Simulation summary

Within DFT-PBEsol, rhombohedral Co5Ir2 (R-3m, no. 166) is found to have a lattice constant a of 2.587 angstrom, a length of lattice vector c of 42.67 angstrom, a theoretical density of 13.68 g/cc, a mean distance to the closest neighbouring atom of 2.472 angstrom, a shortest Co nearest-neighbour distance of 2.414 angstrom and a distance from cobalt to the furthest atom in its first coordination sphere of 2.596 angstrom.
Within DFT-r2SCAN, MgScTi4Ni6 (I4/mmm) is found to have a lattice constant a of 4.273 angstrom, a length of lattice vector c of 18.41 angstrom, a theoretical density of 6.055 g/cc, a mean distance to the closest neighbouring atom of 2.549 angstrom, a shortest Ni nearest-neighbour distance of 2.462 angstrom and a distance from nickel to the furthest atom in its first coordination sphere of 3.022 angstrom.
tetragonal CoCuIn (I4mm, no. 107) (at 4 GPa) was studied in DFT-r2SCAN, where its lattice constant a equals 3.012 angstrom, its length of lattice vector c equals 8.915 angstrom, its theoretical density equals 9.746 g/cc, its mean distance to the closest neighbouring atom equals 2.529 angstrom, its shortest Cu nearest-neighbour distance equals 2.475 angstrom and its distance from copper to the furthest atom in its first coordination sphere equals 3.197 angstrom.
Within DFT-r2SCAN, orthorhombic Ni2Rh4TaW (Amm2, no. 38) is found to have a lattice constant a of 4.292 angstrom, a b-axis lattice constant of 5.409 angstrom, a length of lattice vector c of 9.305 angstrom, a theoretical density of 13.74 g/cc and a mean distance to the closest neighbouring atom of 2.631 angstrom.
tetragonal Br5CsSn2 (I4/mcm, no. 140) (+1.5% uniaxial deformation along [110]) was studied in DFT-r2SCAN, where its lattice constant a equals 8.626 angstrom, its length of lattice vector c equals 15.55 angstrom, its theoretical density equals 4.421 g/cc, its mean distance to the closest neighbouring atom equals 2.896 angstrom, its shortest Br nearest-neighbour distance equals 2.715 angstrom and its distance from bromine to the furthest atom in its first coordination sphere equals 3.166 angstrom. Experimentally, unstrained Br5CsSn2 (I4/mcm) has a = 8.504, c = 15.299 Å (powder, 295 K, synchrotron XRD).
Within DFT-PBEsol, orthorhombic CoIr3 (Imm2, no. 44) (FM configuration) is found to have a lattice constant a of 2.694 angstrom, a b-axis lattice constant of 8.559 angstrom, a length of lattice vector c of 4.639 angstrom, a theoretical density of 19.73 g/cc and a mean distance to the closest neighbouring atom of 2.634 angstrom.
Within DFT-r2SCAN, tetragonal Mo2Nb3Ru5 (P4/mmm, no. 123) is found to have a lattice constant a of 2.933 angstrom, a length of lattice vector c of 17.85 angstrom, a theoretical density of 10.55 g/cc and a mean distance to the closest neighbouring atom of 2.697 angstrom.
rhombohedral Ag3Cu3Sn2 (R3m, no. 160) (at 4.5 GPa) was studied in DFT-r2SCAN, where its lattice constant a equals 4.477 angstrom, its length of lattice vector c equals 21.98 angstrom, its theoretical density equals 9.812 g/cc, its mean distance to the closest neighbouring atom equals 2.690 angstrom, its shortest Ag nearest-neighbour distance equals 2.641 angstrom and its distance from silver to the furthest atom in its first coordination sphere equals 3.290 angstrom.